Ga2O3 (Cc, No. 9) by HSE06 → computed min. direct gap 3.92 eV [observed: Ga2O3 (β, C2/m): smallest direct gap = 4.9 eV (ARPES)]
Sr2CdAs2 (Cmc21) by PBEsol → computed min. direct gap 0.56 eV, computed band gap in the presence of spin-orbit coupling 0.51 eV
Cd4ZnTe5 (R3m) by HSE06 → computed min. direct gap 1.57 eV, computed band gap in the presence of spin-orbit coupling 1.27 eV [observed: Cd0.8Zn0.2Te (alloy, F-43m): optical gap = 1.57 eV (300 K, transmission cut-on energy, optical transmission); Cd4ZnTe5 (alloy, F-43m): band gap = 1.57 eV (300 K, optical transmission cut-on)]
ZnBeTe2 (I-42d, No. 122) by HSE06 → computed min. direct gap 2.83 eV, computed band gap in the presence of spin-orbit coupling 2.47 eV
Al2SiTe (I-42d) by HSE06 → computed min. direct gap 1.58 eV
Sr2NiWO6 (I4/m) by r²SCANh → computed min. direct gap 3.97 eV, mass density 7.02 g/cm³, decomposition energy ΔE_d (compound minus competing phases) -37 meV/atom [observed: band gap = 3.3 eV (powder, UV-vis diffuse reflectance); Sr2NiWO6 (tetragonal double perovskite, I4/m): density = 6.97 g/cm³ (powder, nanostructure, 292 K, X-ray density, nanocrystalline, 49 nm crystallites, XRD Rietveld refinement)]
LiInSe2 (R-3m, No. 166) by HSE06 → computed min. direct gap 1.89 eV, mass density 5.39 g/cm³, decomposition energy ΔE_d (compound minus competing phases) 91 meV/atom [observed: LiInSe2 (Pna21): band gap = 2.85 eV; LiInSe2 (orthorhombic, Pna21): density = 4.47 g/cm³]
LaErO3 (Pnma) by HSE06 (remark: 4f levels left out) → computed min. direct gap 6.41 eV
Ba2SiTe4 (P21/m) by HSE06 → computed min. direct gap 1.90 eV
Ca4MnO5 (C2/m, No. 12) by HSE06 → computed min. direct gap 4.41 eV, mass density 3.72 g/cm³, decomposition energy ΔE_d (compound minus competing phases) 24 meV/atom
CuAlTeSe (I212121, No. 24) by HSE06 → computed min. direct gap 1.83 eV, computed band gap in the presence of spin-orbit coupling 1.67 eV
AgGa2Te3I (Cm, No. 8) by HSE06 → computed min. direct gap 1.32 eV